## rock-salt cerium antimonide
DFT-HSE06 results
magnetic moment: 0.50 Bohr magnetons per atom
experiment: saturation moment per atom = 1 μB (field-aligned paramagnetic phase above the 1/3 plateau, single crystal, SQUID magnetometry)

## TaNbCrRu, (110) film, about 11 Å thick, with Mn for the outermost Cr
DFT-PBEsol results
theoretical VBM–CBM gap: 0.00 eV

## B2CS in I-42d
DFT-PBEsol results
strong-absorption onset (α = 10 μm⁻¹): 3.934 eV
spectral reflectance at 589 nm: 25.09 %
n at 589 nm: 3.007
k at 589 nm: 0.002
n at 193 nm: 3.984
k at 193 nm: 2.258

## scandium indium aluminum nitride (ScInAlN₃) in C2/c, monoclinic
DFT-r2SCAN results
volume: 10.8 Å^3/atom

## MgPd3Cu2, (10-10) film, about 7 Å thick ({211} on the underlying cubic axes)
DFT-HSE06 results
remark: doubtful
electron work function: 4.54 eV

## Ge3Te4 in R-3m
rVV10 results
lowest ω_opt(Γ) (< 0 if imaginary): 17.83 cm⁻¹

## cadmium tin chloride (CdSnCl₆) in R3̄, rhombohedral, (101̄0) slab, 9.0 Å film
HSE12 results
theoretical smallest direct gap: 3.187 eV

## magnesium vanadium oxide (Mg₅VO₆) in C2/m, monoclinic, (010) slab, 13.4 Å film
DFT-PBEsol results
electron work function: 3.53 eV

## silicon phosphide in R3m, rhombohedral, 2D sheet, 1 layer
PBEsol+D3(BJ) results
valence band maximum below the vacuum level: 6.05 eV

## Cr3Si-type triniobium aluminide, Pd atom occupying an Al lattice site, 1 in 16
vdW-DF3-opt1 results
electronic density of states near the Fermi level (within about 0.4 eV): 1.202 states/eV per atom

## cesium rubidium rhodium oxide (CsRb₃RhO₄) in Cm, monoclinic
DFT-HSE06 results
strong-absorption onset (α = 10 μm⁻¹): 2.745 eV
spectral reflectance at 589 nm: 12.47 %
n at 589 nm: 2.092
k at 589 nm: 0.000
n at 193 nm: 2.133
k at 193 nm: 0.442

## zinc mercury telluride (ZnHg₅Te₆) in P31m, trigonal
MACE-MPA-0+D3(BJ) (machine-learned potential) results
polycrystalline shear modulus in the Voigt-Reuss-Hill approximation: 12.69 GPa
polycrystalline Young's modulus (Hill): 34.43 GPa
frequency of the highest optical mode at Γ in the computed cell: 163.8 cm⁻¹
ΔH_mix relative to ZnTe (P63mc) and HgTe (P63mc): 1.961 meV/atom
polycrystalline Poisson's ratio ν (Hill average): 0.357
longitudinal wave speed cL in a polycrystal: 2.764 km/s

## ZrSn₃S₇Se in Pm, monoclinic, 2D sheet, 1 layer
HISS results
electron affinity χ: 5.64 eV

## ordered Cu₂Sn₀.₅Si₀.₅Te₃ in Cm, monoclinic
DFT-PBEsol results
theoretical VBM–CBM gap: 0.00 eV

## zirconium tantalum niobium nitride (ZrTaNb₄N₆) in P3m1, trigonal, neutral missing Nb atom (site 3 of 4), 48-atom cell, from the pure elements
PET-OMat-S (machine-learned potential) results
formation enthalpy: 1.60 eV

## tantalum niobium molybdenum boride (Ta₂NbMoB₄) in Amm2, orthorhombic, neutral He at an interstitial site, 24-atom cell, from the pure elements
DFT (LDA) results
remark: doubtful: it includes the strain energy of another functional's geometry
formation enthalpy: 5.26 eV

## Ti₂CrRh₂CoAl₂ in P4̄m2, tetragonal
DFT-r2SCAN results
remark: doubtful: the average over energy may be far from the value at the Fermi level itself, and can even change the other way
degree of spin polarisation around EF: -19.27 %

## hafnium tungsten titanium oxide (HfWTi₂O₈) in C222, orthorhombic
DFT-r2SCAN results
lattice parameter a: 5.536 angstrom
lattice parameter b: 9.807 angstrom
c: 5.527 angstrom

## NbSnS₃Se in P3m1, trigonal, Pb atom occupying a Sn lattice site (next to 6 S), 1 in 6
r²SCAN+rVV10 results
electronic density of states near the Fermi level (within about 0.4 eV): 0.363 states/eV per atom

## zirconium titanium silicide (ZrTiSi) in P31m, trigonal, neutral missing Zr atom, 27-atom cell, from the pure elements
DFT (LDA) results
remark: doubtful: it includes the strain energy of another functional's geometry
formation enthalpy: 4.83 eV

## Mg6Ag2Ga in P-3m1, neutral Mg vacancy (next to 4 Ag and 10 Mg), 36-atom cell, from the pure elements
PET-MAD-S 1.6 (machine-learned potential) results
formation enthalpy: 0.20 eV

## Ba2CuZn in Amm2, (010) surface, 14.0 Å film
DFT-HSE06 results
theoretical VBM–CBM gap: 0.00 eV

## SbGaTe₃ in P2₁/m, monoclinic
HSEsol results
theoretical smallest direct gap: 0.728 eV

## Ti-Co-Sn compound TiCo₂Sn in P4/mmm, tetragonal
DFT-PBEsol results
magnetic moment: 0.36 Bohr magnetons per atom
experiment: TiCo2Sn (L2_1 full Heusler, Fm-3m): saturation moment per atom = 0.4875 μB

## lutetium platinum silicide (LuPt₂Si₂) in P4/nmm, tetragonal, neutral Lu interstitial, 30-atom cell
DFT-PBEsol results
electronic density of states near the Fermi level (within about 0.4 eV): 0.348 states/eV per atom

## yttrium iron nickel germanide (Y₂FeNiGe₄) in Amm2, orthorhombic, (010) slab, 8.2 Å film
DFT-r2SCAN results
electronic density of states near the Fermi level (within about 0.2 eV): 0.589 states/eV per atom

## W5Ir4Ni in P4/mmm, (101) surface, 10.8 Å film
DFT-HSE06 results
remark: doubtful: it includes the strain energy of another functional's geometry
E_surf: 3.48 J/m^2

## LaGaAl in P63/mmc, Si substituting for Al, 1 in 8
DFT-PBEsol results
electronic density of states near the Fermi level (within about 0.4 eV): 0.626 states/eV per atom

## ordered Sn₀.₁₂₅Si₀.₈₇₅C in C2, monoclinic, Ge atom occupying a C lattice site (site 1 of 4), 1 in 24
DFT-r2SCAN results
lattice parameter a: 10.02 angstrom
lattice parameter b: 4.493 angstrom
c: 8.975 angstrom
average distance from the dopant site to its 4 nearest neighbors: 2.202 angstrom
lattice volume change on a per-atom basis: 3.320 %

## SrSi2 in R-3m
DFT-HSE06 results
electronic density of states near the Fermi level (within about 0.4 eV): 0.114 states/eV per atom

## Ta-Cu-Zn compound TaCu₂Zn₃ in P4/mmm, tetragonal, neutral Cu-on-Ta antisite defect, 24-atom cell
DFT-r2SCAN results
average displacement of first-nearest-neighbor atoms away from the defect site: -0.052 angstrom
maximum host-atom displacement Δr_max: 0.078 angstrom

## CrRu2 in C2/m, (100) surface, 13.9 Å film
DFT-PBEsol results
electron work function: 4.56 eV